{"formula": "Mg₂Co intermetallic", "sg": "I4/mcm, tetragonal", "xc": "GGA-PBE", "average volume per atom [A^3/atom]": 17.3}
{"formula": "KNaCrO4", "sg": "Imma", "xc": "r²SCAN+U", "average volume per atom [A^3/atom]": 14.3}
{"formula": "europium gold germanide (EuAuGe)", "sg": "R32, rhombohedral", "lab value": "EuAuGe (Imm2): volume 22.27 Å³/atom (diffraction)", "xc": "r²SCAN", "average volume per atom [A^3/atom]": 22.8}
{"formula": "BeB4", "sg": "Pnnm", "xc": "GGA-PBE", "average volume per atom [A^3/atom]": 6.9}
{"formula": "potassium cobalt palladium fluoride (K₂CoPdF₆)", "sg": "P1̄, triclinic", "xc": "r²SCAN+U", "average volume per atom [A^3/atom]": 14.4}
{"formula": "barium lead oxide (BaPbO₃)", "sg": "Imma, orthorhombic", "lab value": "volume 15.44 Å³/atom (diffraction)", "xc": "r²SCAN", "average volume per atom [A^3/atom]": 15.8}
{"formula": "barium aluminum sulfide (Ba₂Al₆S₁₁)", "sg": "P1, triclinic", "xc": "r²SCAN", "average volume per atom [A^3/atom]": 23.6}
{"formula": "InSnGeTe", "sg": "P3̄m1, trigonal", "xc": "r²SCAN", "average volume per atom [A^3/atom]": 33.1}
{"formula": "CrB-type ScGa", "lab value": "volume 19.98 Å³/atom (diffraction)", "xc": "GGA-PBE", "average volume per atom [A^3/atom]": 20.2}
{"formula": "Cu₂ZnB₂S₅", "sg": "P2₁, monoclinic", "xc": "r²SCAN", "average volume per atom [A^3/atom]": 15.7}
{"formula": "silver vanadium fluoride (Ag₂V₂F₁₅)", "sg": "P2/m, monoclinic", "xc": "r²SCAN+U", "average volume per atom [A^3/atom]": 19.3}
{"formula": "cobalt phosphide (Co₉P)", "sg": "C2/m, monoclinic", "xc": "r²SCAN", "average volume per atom [A^3/atom]": 10.8}